Simulation summary

* greenockite (CdS): GGA-PBEsol elastic constant C33 94.35 GPa, elastic constant C44 14.93 GPa, Poisson's ratio (Hill average) 0.371, longitudinal speed of sound in a polycrystal 4.172 km/s, transverse speed of sound in a polycrystal 1.887 km/s, elastic Debye temperature 217.1 K; vs experimental value: C33 = 94.4 GPa, C44 = 15 GPa (greenockite, 298 K), Poisson's ratio = 0.38 (hexagonal, polycrystal, 293 K), longitudinal speed of sound = 4.24 km/s (wurtzite), transverse speed of sound = 1.84 km/s (wurtzite), Debye temperature = 219 K
* beta-cristobalite-type GeO₂ (space group #122): GGA-PBEsol elastic constant C33 47.91 GPa, elastic constant C44 18.24 GPa, Poisson's ratio (Hill average) 0.232, longitudinal speed of sound in a polycrystal 3.744 km/s, transverse speed of sound in a polycrystal 2.212 km/s, elastic Debye temperature 289.0 K; vs experimental value: GeO2 (amorphous): transverse speed of sound = 2.21 km/s (290 K); GeO2 (amorphous, vitreous): Poisson's ratio = 0.197 (298 K); GeO2 (rutile, P42/mnm): longitudinal speed of sound = 8.56 km/s (293 K, Hill average of single-crystal elastic constants, ultrasonic pulse), Debye temperature = 773.3 K (293 K, from elastic constants, Hill average of single-crystal elastic constants, ultrasonic pulse)